HSE06 predicts that chalcopyrite GeP2Zn has a calculated band gap of 1.96 eV. When GeP2Zn (I-42d) is measured, the band gap is 2.0 eV (single crystal, absorption edge and electroreflectance).
HSE06 predicts that AgAl3 [C2/c] (on the lattice of CuAl3) has a calculated band gap of 0.00 eV.
r²SCAN predicts that tetragonal VTiTaO6 (vanadium titanium tantalum oxide) [P4_2nm] has a calculated band gap of 0.46 eV.
HSE06 predicts that orthorhombic intermetallic W2CuGa [Pmmm] has a calculated band gap of 0.00 eV.
GGA-PBEsol predicts that Li7O2I3 [I4/mmm] (on the lattice of Li7O2Br3) has a calculated band gap of 4.22 eV.
PBEsol+U gives tetragonal GeO4Ti [I-4m2] a calculated band gap of 2.70 eV.
DD-r²SCANH predicts that monoclinic SrAl4O7 (strontium aluminum oxide) [C2/c] (+2% strain along [010], no Poisson relaxation) has a calculated band gap of 7.55 eV. Measurements on SrAl4O7 (C2/c) find an optical gap of 5.11 eV (powder, doped with 15% Dy3+, combustion synthesis, UV absorption).
r²SCAN predicts that tetragonal Cu2GeSiSr [I4mm] (lattice fixed to that of SrAg2GeSi) has a calculated band gap of 0.00 eV.